chalcopyrite silver aluminium sulfide, -1.2% (001) biaxial strain; PBEsol; min. optical phonon freq. at Γ (imag. as negative): 33.88 cm⁻¹; average lattice thermal conductivity at 300 K: 1.293 W/m-K; κL perpendicular to c at 300 K: 1.315 W/m-K; lattice thermal conductivity κL along c at 300 K: 1.249 W/m-K; orientation-averaged phonon thermal conductivity at 300 K for isotopically pure material: 1.299 W/m-K
tantalum monoxide [No. 166], at p = 4 GPa; HISS; min. optical phonon freq. at Γ (imag. as negative): 244.2 cm⁻¹
TiTa2W3 [P4/mmm]; EAM (force field) (remark: without LO-TO splitting); highest Γ-point phonon frequency: 249 cm⁻¹
IrCoF₆ [No. 148], at p = 3 GPa; SevenNet-0 (machine-learned potential); cell volume per atom: 12.1 Å³/atom
Zn₄TeSe₃ [No. 215]; B1WC (remark: doubtful: it includes the strain energy of another functional's geometry); energy relative to the composition-weighted average of ZnTe and ZnSe in their F4̄3m forms: 18.69 meV/atom
RbK2NaCl4 [P2/m]; LDA; cell volume per atom: 27.5 Å³/atom
In4AlAs3Sb2 [Cm]; HSE06; theoretical Eg: 0.41 eV
Mg3Sr3As4P2 [P-62m]; r2SCAN; theoretical density: 3.860 g/cm³; ⟨dNN⟩: 2.681 angstrom; a: 7.576 angstrom; c-axis length: 6.037 angstrom; average distance from the Mg site to its 6 nearest neighbors: 2.807 angstrom
Ta3NbV2N6 [P-6]; PET-OMAD-S (machine-learned potential); C44: 183.2 GPa; Poisson's ratio (Voigt–Reuss–Hill average): 0.260; vL (polycrystal): 6.856 km/s; transverse acoustic velocity vT in polycrystalline form: 3.903 km/s; elastic-constant Debye temperature TD: 589.2 K
Cu₃K₂RbAs₂ [No. 166]; r2SCAN (remark: doubtful); electron effective mass: 0.37 m0
Ni3Zn3Ge [R-3m]; HSE06; theoretical Eg: 0.00 eV
NaPS₃ [No. 71]; r2SCAN; theoretical density: 2.008 g/cm³; ⟨dNN⟩: 2.229 angstrom; a: 6.893 angstrom; lattice parameter b: 8.080 angstrom; c-axis length: 8.919 angstrom; average distance from the Na site to its 13 nearest neighbors: 3.477 angstrom
SrNbNO2 [Ima2]; r2SCAN; E_form: -2.55 eV per atom
Ta2CdCl6 [C2/m]; HSE06+D3(BJ) (remark: doubtful); mean density of states in a window of roughly ±0.2 eV centred on EF: 0.190 states/eV per atom
CuCaAs [No. 194]; PBEsol; mean density of states in a window of roughly ±0.2 eV centred on EF: 0.145 states/eV per atom
strontium hexafluoroplumbate [No. 148]; HSE06; C33: 45.32 GPa; C44: 37.08 GPa; Poisson's ratio (Voigt–Reuss–Hill average): 0.296; vL (polycrystal): 3.920 km/s; transverse acoustic velocity vT in polycrystalline form: 2.111 km/s; elastic-constant Debye temperature TD: 248.9 K
CaLi₂Na₂P₂ [No. 166]; PBEsol; electron effective mass: 0.45 m0
Pb₄SSe₂Te [No. 160]; PBEsol; harmonic average of the effective mass of holes over crystal directions: 0.576 m0
barium disulfide [No. 71]; WC; cell volume per atom: 29.0 Å³/atom [observed: BaS2 (C2/c): volume 29.04 Å³/atom (diffraction)]
Zn₄Cd₂SeS₅ [No. 1]; PBEsol+D3; cell volume per atom: 20.8 Å³/atom
sulphur dioxide [No. 4], at p = 6 GPa; vdW-DF-C09; min. optical phonon freq. at Γ (imag. as negative): 104.8 cm⁻¹
polonium dioxide [No. 225], +3% (001) biaxial strain; HSE06; cell volume per atom: 13.9 Å³/atom [observed: unstrained PoO2 (Fm-3m): volume 15.33 Å³/atom (diffraction)]
TiZrHf₂O₈ [No. 35], +2.4% biaxial (001) strain at constant perpendicular cell length; HSE06; theoretical Eg: 4.19 eV
ε-InSe [P-6m2], -2% uniaxial strain along [0001]; PBEsol+D3; theoretical Eg: 0.15 eV [observed: unstrained InSe (P-6m2): band gap 1.31 eV (4 K, near-band-edge photoluminescence peak)]
Ge₃SiO₈ [No. 65]; SCAN+rVV10; theoretical smallest valence-to-conduction band gap at the same k-point: 3.041 eV
CdBeO₂ [No. 122], uniaxial [100] strain of -1%; DD-PBE0; theoretical Eg: 3.22 eV
Fr₂PBr₅ [No. 107]; HSE06; E_form: -1.17 eV per atom
SnMoS₄ [No. 82]; GW (G₀W₀@HSE06) (remark: doubtful); theoretical smallest valence-to-conduction band gap at the same k-point: 0.647 eV
InGa2Sb3 [I-4m2], at 2 GPa; PET-MAD-S 1.6+D3(BJ) (machine-learned potential); cell volume per atom: 29.2 Å³/atom
CsK2SbO4 [I-42m], at 5 GPa; PET-OMAD-S (machine-learned potential); cell volume per atom: 18.9 Å³/atom
AlSiTe₃ [No. 12], +1% (001) biaxial strain; rVV10 (remark: without LO-TO splitting); highest Γ-point phonon frequency: 466 cm⁻¹
Ta3In [P4/mmm], +2.4% biaxial strain in the (100) plane; rev-vdW-DF2; theoretical Eg: 0.00 eV